ScNbO4 (Pmn21), -3% uniaxial strain along [001] by DFT-HSE06 => computed band gap E$_{g}$ 3.75 eV; vs expt.: ScNbO4 (P2/c): optical gap 4.8 eV (from a fit with excitons, not a Tauc plot, at room temperature, by diffuse reflectance, on a powder)
AlGaAsP$_{3}$ (#156) by DFT-r2SCAN => computed band gap E$_{g}$ 0.00 eV
2H-tantalum disulfide by r²SCAN+D3(BJ)-ATM => computed band gap E$_{g}$ 0.00 eV
SnCSi2O8 (C2) by PBE+D3(BJ) => computed band gap E$_{g}$ 2.90 eV
alpha-iron, under biaxial strain of +2% in the (001) plane by DFT-r2SCAN => computed band gap E$_{g}$ 0.00 eV; vs expt.: unstrained Fe (Im-3m): band gap 0 eV (a metal, no gap)
MnHf (#221) by DFT-r2SCAN (remark: doubtful: the cell isn't fully relaxed) => computed band gap E$_{g}$ 0.00 eV
Zr2SnGeO8 (Cmm2) by HSE06@PBE => computed band gap E$_{g}$ 4.37 eV
ordered Ta$_{0.25}$Nb$_{0.75}$Se$_{2}$ (#10), under uniaxial strain of +1.5% in the [100] direction, other dimensions fixed by DFT-r2SCAN => computed band gap E$_{g}$ 0.00 eV